Compound	Space group	Case	Method	V/N [A^3/atom]	experiment
NbHf<sub>3</sub>O<sub>8</sub>	P2/m, monoclinic	+3% uniaxial strain along [010]	MACE-MPA-0 (machine-learned potential)	12.8	-
beta-indium(II) selenide	P6<sub>3</sub>/mmc, hexagonal	-	PBE+D3	30.4	-
Ga<sub>8</sub>Se<sub>5</sub>S<sub>3</sub>	Cm, monoclinic	-3.6% biaxial strain in the (100) plane	PBE+D3(BJ)	22.3	-
Al<sub>4</sub>PAs<sub>3</sub>	Cm, monoclinic	Cm order with 42% unlike pairs	GFN1-xTB (tight binding)	21.5	-
Sn3SeTe2	P-3m1	-1.5% biaxial strain in the (0001) plane	PET-OMAD-S (machine-learned potential)	29.0	-
InAlBi<sub>2</sub>	R3m, rhombohedral	-	PBEsol	34.9	-
B2 YIr	Pm-3m, cubic	-	PET-OMAD-S (machine-learned potential)	19.4	volume 19.65 Å³/atom (diffraction)
lutetium orthoniobate	P-4m2, tetragonal	at 8 GPa	r²SCAN	10.8	-
InGaN<sub>2</sub>	Pmc2<sub>1</sub>, orthorhombic	-1% uniaxial strain along [001]	GFN1-xTB (tight binding)	14.8	-
wurtzite AlAs	P63mc	-	PBE	23.5	AlAs (F-43m): volume 22.67 Å³/atom (diffraction)
ScAlN<sub>2</sub>	P-3m1, trigonal	-	MACE-MPA-0 (machine-learned potential)	10.0	-
Cr<sub>7</sub>Ag<sub>6</sub>O<sub>14</sub>	R-3, rhombohedral	-	PBE+U	12.0	-
Mg4Se3Te	Cm	-	PBEsol	27.8	-
SnSi<sub>4</sub>C<sub>3</sub>Ge<sub>2</sub>	P3m1, trigonal	at 10 GPa	PBEsol	14.1	-
Cu<sub>3</sub>TeS<sub>3</sub>Cl	R3m, rhombohedral	-1.6% biaxial strain in the (10-10) plane	PBE	20.3	unstrained Cu3TeS3Cl (R3m): volume 20.34 Å³/atom (293 K, diffraction)
HgZnSSe	R3m	-	PET-MAD-S 1.6 (machine-learned potential)	24.4	-
Si<sub>5</sub>C<sub>3</sub>Ge<sub>2</sub>	Imm2, orthorhombic	+2% biaxial strain in the (001) plane	r²SCAN	14.2	-
HfVO<sub>4</sub>	Pc, monoclinic	-	SevenNet-0 (machine-learned potential)	11.0	-
Ce3SnO8	P4/mmm	-	MACE-MPA-0 (machine-learned potential)	13.1	-
NiAl<sub>2</sub>	P-3m1, trigonal	-2.4% uniaxial strain along [0001]	EAM (force field)	13.3	-
TiSiC<sub>2</sub>	P3m1, trigonal	P3m1 order with 38% unlike pairs	PET-OMAD-S (machine-learned potential)	11.6	-
Cu<sub>2</sub>ZnHfS<sub>4</sub>	I-4, tetragonal	+1% uniaxial strain along [110]	PET-OMAD-S (machine-learned potential)	19.2	-
GaInPSb	R3m, rhombohedral	-1.6% uniaxial strain along [0001]	PBEsol	26.6	-
AgCuTa2O6	R32	-	PBE	11.9	-
trigonal Te	P3121	-	PBE	35.0	volume 33.94 Å³/atom (diffraction)
HfZr3Si4	Pm	-	LDA	16.8	-
ditantalum pentoxide	Pmmn, orthorhombic	+1.5% uniaxial strain along [010]	PET-OMAD-S (machine-learned potential)	13.9	unstrained Ta2O5 (Pmmm): volume 12.73 Å³/atom (diffraction)
rocksalt hafnium(III) nitride	-	-	r²SCAN	11.6	volume 11.53 Å³/atom (diffraction)
SnGeGaSb<sub>3</sub>Te<sub>8</sub>	Pm, monoclinic	+1.2% uniaxial strain along [010]	PBE+D3(BJ)	29.0	-
MgZnSSe	P3m1, trigonal	-	PBE	23.4	-
O3-NaTiO<sub>2</sub>	-	-	PBEsol	10.4	-
Co2NiIn	I4/mmm	-	SevenNet-0 (machine-learned potential)	13.3	-